| Formula | Space group | Case | Method | Result | experimental value |
|---|---|---|---|---|---|
| GeO₄Ti | I4₁md | - | HSE06 hybrid DFT | calculated minimum direct energy gap 3.16 eV | - |
| Cr₅O₈ | P1̄ | - | r2SCAN meta-GGA | D_calc 5.12 g/cm3; energy above the convex hull of competing phases 17 meV per atom; cohesive energy (E_coh) 5.45 eV per atom; density of states at the Fermi level 0.12 per eV per atom | - |
| GeO₆Ti₂ | C2 | - | HSE06 hybrid DFT | cell volume per atom 14.9 Å^3/atom | - |
| CoSiW | P4₁22 | - | r2SCAN meta-GGA | bulk modulus B0 292 GPa | - |
| Hf₂O₅Tl₂ | C2/m | - | HSE06 hybrid DFT | cell volume per atom 19.6 Å^3/atom | - |
| Li₁₇Mn₇O₂₅Se | Cm | metal: Li, role: cathode | r2SCAN+U | V_avg (vs. Li, lower cutoff 1.5 V) 1.83 V; capacity for lithium uptake on discharge to 1.5 V 382 mAh/g; ΔV/V (Li half-cell, discharged to 1.5 V) 38 % | - |
| AuCdCsS₂ | Cmme | - | HSEsol | cell volume per atom 27.8 Å^3/atom | volume = 27.93 Å³/atom (diffraction) |
| S₄Ta₅V | Aem2 | - | r2SCAN+rVV10 | calculated VBM–CBM gap 0.00 eV | - |
| thallium(III) fluoride | I4̄ | - | r2SCAN+rVV10 | calculated minimum direct energy gap 1.67 eV | - |
| cubic perovskite thallium manganese chloride | Pm3̄m | - | r2SCAN meta-GGA | largest atomic magnetic moment 4.37 μ_B; volume magnetization μ0M 0.00 T; energy advantage of parallel spin alignment over the best alternative arrangement -74 meV per magnetic atom | TlMnCl3 (phase not stated): ordered moment = 4.7 μB (for Mn, 4.2 K, neutron diffraction) |
| Ir₂MoO₆ | P312 | - | r2SCAN meta-GGA | cell volume per atom 10.6 Å^3/atom | - |
| Mn3B10 | P2/m | - | r2SCAN meta-GGA | cell volume per atom 7.3 Å^3/atom | - |